formula & symmetry & case & method & remark & result & expt. \\
\hline
TaTiSi$_{4}$ & No. 5 & W at the Ti position, substitution level 1/5 & DFT (r2SCAN) & - & a-axis length 3.525 Å; b-axis length 13.85 Å; lattice constant c 3.564 Å; ⟨d⟩ from the doped site to its 10 NNs 2.656 Å; per-atom volume change ΔV/V$_{0}$ 0.268 % & - \\
Nb4AlC3 & P63/mmc & Hf substituting for Nb (3-fold site), 4.17% Hf & DFT-PBE & - & a-axis length 3.148 Å; lattice constant c 24.35 Å; ⟨d⟩ from the doped site to its 3 NNs 2.228 Å; per-atom volume change ΔV/V$_{0}$ 0.425 % & - \\
WTaS$_{3}$Te & No. 156 & - & PBE+D3(BJ) & - & a-axis length 3.313 Å; lattice constant c 12.35 Å & - \\
Si$_{2}$CGe & No. 160 & B at the C position, substitution level 1/7 & DFT-PBEsol & doubtful & a-axis length 3.418 Å; lattice constant c 17.91 Å; ⟨d⟩ from the doped site to its 4 NNs 2.059 Å; per-atom volume change ΔV/V$_{0}$ 3.174 % & - \\
CuAl & - & (11$\bar{2}$0) slab, approx. thickness: 8 Å, orientation: {110} (parent cubic basis) & DFT-PBEsol & - & a-axis length 4.376 Å; b-axis length 4.773 Å; mean distance to the closest neighbouring atom 2.537 Å; vertical distance between the top and bottom atoms 7.019 Å & - \\
WMoSTe3 & P3m1 & I substituting for Te (site 3 of 3), 8.33% I & rev-vdW-DF2 & - & a-axis length 3.440 Å; lattice constant c 13.58 Å; ⟨d⟩ from the doped site to its 3 NNs 2.756 Å; per-atom volume change ΔV/V$_{0}$ -0.300 % & - \\
InGaSSe & R3m & - & r2SCAN+D3(BJ) & - & a-axis length 3.798 Å; lattice constant c 48.56 Å; mass per unit volume 4.854 g cm⁻³; mean distance to the closest neighbouring atom 2.493 Å; mean interlayer distance 8.093 Å & - \\
NbZr$_{2}$Hf$_{5}$N$_{8}$ & No. 6 & O at the N position (site 4 of 8), dopant: O, 6.25% & DFT-PBEsol & - & a-axis length 6.374 Å; b-axis length 3.175 Å; lattice constant c 9.528 Å; ⟨d⟩ from the doped site to its 6 NNs 2.326 Å; per-atom volume change ΔV/V$_{0}$ 0.064 % & - \\
WZ indium phosphide & - & - & DFT-PBE & - & a-axis length 4.207 Å; lattice constant c 6.901 Å; mass per unit volume 4.578 g cm⁻³; mean distance to the closest neighbouring atom 2.578 Å; shortest nearest-neighbor distance 2.578 Å & InP (F-43m): density = 4.78 g/cm³ (single crystal, 298 K); InP (P63mc): a = 4.142, c = 6.801 Å (nanostructure, X-ray diffraction) \\
Ga2AlP3 & P3m1 & - & DFT-PBEsol & - & a-axis length 3.852 Å; lattice constant c 9.431 Å & - \\
CuInO2 & P3m1 & - & DFT-PBE & - & a-axis length 3.482 Å; lattice constant c 5.492 Å; mass per unit volume 6.057 g cm⁻³; mean distance to the closest neighbouring atom 2.089 Å; shortest nearest-neighbor distance 2.038 Å & - \\
SnSi$_{3}$C$_{4}$ & No. 156 & Sb at the Sn position, ε$_{biaxial}$ = -1.5%, strain plane (0001) in the ordered-cell basis, doping level 1/4 & DFT-PBEsol & - & a-axis length 3.147 Å; lattice constant c 10.61 Å; ⟨d⟩ from the doped site to its 4 NNs 2.084 Å; per-atom volume change ΔV/V$_{0}$ 0.250 % & - \\
PtS$_{2}$ (platinum disulfide) & No. 205 & - & DFT-PBEsol & - & a-axis length 5.817 Å; mass per unit volume 8.746 g cm⁻³; mean distance to the closest neighbouring atom 2.390 Å; shortest nearest-neighbor distance 2.390 Å & PtS2 (P-3m1): density = 7.66 g/cm³ (298 K) \\
CoMoSi & No. 216 & Ru at the Co position, dopant: Ru, 12.5% & DFT-PBEsol & - & a-axis length 5.526 Å; ⟨d⟩ from the doped site to its 8 NNs 2.465 Å; per-atom volume change ΔV/V$_{0}$ 1.944 % & - \\
Sc$_{2}$AlN$_{3}$ & No. 71 & C at the N position (site 2 of 2), dopant: C, 6.67% & DFT-PBE & - & a-axis length 3.095 Å; b-axis length 4.471 Å; lattice constant c 9.266 Å; ⟨d⟩ from the doped site to its 6 NNs 2.200 Å; per-atom volume change ΔV/V$_{0}$ 0.780 % & - \\
Sc2BC2 & - & (110) film, about 9 Å thick & DFT-PBE & - & a-axis length 4.710 Å; b-axis length 10.67 Å; mean distance to the closest neighbouring atom 1.774 Å; vertical distance between the top and bottom atoms 7.184 Å & - \\